Q: What does HSE03 give for LaPtAs (space group I41md) (+3% biaxial strain in the (110) plane, other dimensions held)?
A: The theoretical band gap is 0.00 eV.

Experiment gives unstrained MoP (P-6m2) a volume of 14.35 Å³/atom (diffraction).
Task: estimate the HSE06 hybrid DFT result for WC-type MoP (ε_biax = +1% in the (0001) plane).
Answer: atomic volume 14.3 Å³/atom

Task: estimate the PET-OMat-S (machine-learned potential) result for Al3B2As5 (space group R3m).
Answer: atomic volume 19.7 Å³/atom

Task: estimate the r2SCAN meta-GGA result for In₆P₃SbAs₂ (space group C2/m, no. 12).
Answer: atomic volume 22.7 Å³/atom

Q: What does GGA-PBEsol give for Rb₂ThBr₂I₄ (space group C2/m, no. 12) (remark: doubtful)?
A: The hole effective mass (harmonic mean over directions) is 1.221 m₀.

Task: estimate the r2SCAN meta-GGA result for Be₂Cd₃S₃Se₂ (space group R3m, no. 160).
Answer: density ρ 4.593 g/cm³, ⟨dNN⟩ 2.349 angstrom, lattice parameter a 3.907 angstrom, length of lattice vector c 49.99 angstrom and average of the 4 shortest interatomic distances from the Be site 2.285 angstrom

Q: What does HSE06 hybrid DFT give for ZrWS₃Se (space group P3m1, no. 156)?
A: The electronic DOS in a window of about ±0.2 eV centered on the Fermi energy is 0.223 states/eV per atom.

Q: What does AM05 give for AuAlS₂ (space group R3̄m, no. 166)?
A: The ΔEf is -0.67 eV per atom.

Q: What does GGA-PBEsol give for PbSi₂Ge (space group Cm, no. 8)?
A: The arithmetic mean of the Voigt and Reuss shear moduli is 30.58 GPa, the VRH-averaged elastic modulus E is 78.22 GPa, the ω_max(Γ) of the simulation cell is 442.7 cm⁻¹, the PbSi₃–PbGe₃ mixing energy (C2/m endmembers as reference) is 9.058 meV per atom, the Voigt-Reuss-Hill Poisson ratio ν_VRH is 0.279 and the longitudinal sound speed in the polycrystalline material is 4.227 km/s.

Q: What does r2SCAN meta-GGA give for CaRu2Zn2B (space group P4/mmm)?
A: The electronic DOS in a window of about ±0.2 eV centered on the Fermi energy is 0.639 states/eV per atom, the intraband plasma frequency ωp (isotropic average) is 3.173 eV, the in-plane Drude plasma frequency is 2.943 eV, the c-axis Drude plasma frequency is 3.588 eV, the mean ρ0 × λ over crystal directions is 16.18 10⁻¹⁶ Ω m² and the (ρλ)_ab is 16.96 10⁻¹⁶ Ω m².

Q: What does DFT-LDA give for Ti₂SiC (space group P4/mmm, no. 123) (-0.5% [100] uniaxial strain)?
A: The atomic volume is 12.5 Å³/atom.

Task: estimate the AM05 result for K₂InI₅ (space group C2, no. 5).
Answer: ΔEf -1.07 eV per atom

Task: estimate the rVV10 result for InGaV₂O₈ (space group C2/m, no. 12) (remark: doubtful: it includes the strain energy of another functional's geometry).
Answer: ΔEf -2.21 eV per atom

Task: estimate the r2SCAN meta-GGA result for AsNO (space group Cc, no. 9).
Answer: density ρ 3.881 g/cm³, ⟨dNN⟩ 1.742 angstrom, lattice parameter a 7.024 angstrom, b-axis length 7.070 angstrom, length of lattice vector c 4.887 angstrom and β angle of the conventional unit cell 132.3 °

Task: estimate the WC result for In₂Ga₂As₃Sb (space group Amm2, no. 38).
Answer: atomic volume 26.9 Å³/atom

Q: What does SevenNet-0 (machine-learned potential) give for BaMoRuAs2 (space group I-4m2)?
A: The c44 is 17.52 GPa, the Voigt-Reuss-Hill Poisson ratio ν_VRH is 0.363, the longitudinal sound speed in the polycrystalline material is 3.440 km/s, the speed of sound (shear waves, polycrystal) is 1.597 km/s and the θD from elastic constants is 190.5 K.

Q: What does MS1 give for NbSiP (space group P4/nmm)?
A: The atomic volume is 15.1 Å³/atom.

Q: What does PET-OMat-S (machine-learned potential) give for ZrRuTe (space group F-43m) (+2.4% uniaxial strain along [111], other dimensions held)?
A: The ΔE vs. the undeformed cell is 8.599 meV per atom and the longitudinal stress in uniaxial tension (+) or compression (−) is 5.391 GPa.

Task: estimate the r2SCAN meta-GGA result for ZnPt (space group Pm3̄m, no. 221).
Answer: electronic DOS in a window of about ±0.2 eV centered on the Fermi energy 0.439 states/eV per atom

Q: What does r2SCAN meta-GGA give for Ga3B2NAs4 (space group R3m)?
A: The density ρ is 5.425 g/cm³, the ⟨dNN⟩ is 2.096 angstrom, the lattice parameter a is 3.592 angstrom and the length of lattice vector c is 44.73 angstrom.

Q: What does HSE06 hybrid DFT give for MnRh₂Al₃ (space group P4/mmm, no. 123) (+1.5% biaxial (001) strain at constant perpendicular cell length)?
A: The theoretical band gap is 0.00 eV.

Task: estimate the GGA-PBEsol result for CaZn₂In (space group P4/mmm, no. 123) (remark: doubtful).
Answer: Fermi-surface average of vF 7.902 10⁵ m/s

Task: estimate the PET-OMat-S (machine-learned potential) result for Mg4TeSe3 (space group P63mc).
Answer: κl,avg (300 K) 8.159 W/(m·K), in-plane (⊥ c) lattice thermal conductivity at 300 K 7.645 W/(m·K), lattice contribution to the c-axis thermal conductivity at 300 K 9.188 W/(m·K) and average lattice thermal conductivity of the isotopically pure crystal at 300 K 8.551 W/(m·K)

Q: What does HSE06 hybrid DFT give for Ti₃Ir₂Pd (space group P4/mmm, no. 123)?
A: The theoretical band gap is 0.00 eV.

Q: What does r2SCAN meta-GGA give for RbLiCdSe₂ (space group I4̄m2, no. 119)?
A: The theoretical band gap is 2.05 eV.

Q: What does GGA-PBEsol give for CaPbSn₂Te₄ (space group P2/m, no. 10)?
A: The bulk modulus is 45 GPa.

Task: estimate the BEEF-vdW result for LaLuSeS (space group Cm, no. 8).
Answer: atomic volume 24.2 Å³/atom

Task: estimate the r2SCAN+SOC result for Ba₂Sr₂Cd₄Si₃Ge (space group I4mm, no. 107) (same cell size and shape as Ba₂Sr₂Mg₄Si₃Ge).
Answer: electronic DOS in a window of about ±0.4 eV centered on the Fermi energy 0.165 states/eV per atom

Task: estimate the HSE06 hybrid DFT result for MoRh6Sn (space group P4/mmm) (on the lattice of MoRh6Ga).
Answer: electronic DOS in a window of about ±0.2 eV centered on the Fermi energy 0.436 states/eV per atom

Task: estimate the HSE06 hybrid DFT result for Sr3CuAg2As3 (space group R32) (at 2 GPa).
Answer: theoretical band gap 0.00 eV

Q: What does HSE06 hybrid DFT give for Pd₇Ag (space group Fm3̄m, no. 225)?
A: The theoretical band gap is 0.00 eV.

Q: What does HSE06 hybrid DFT give for Sn2Ge3S2Se3 (space group R3m) (at 1 GPa)?
A: The atomic volume is 23.4 Å³/atom.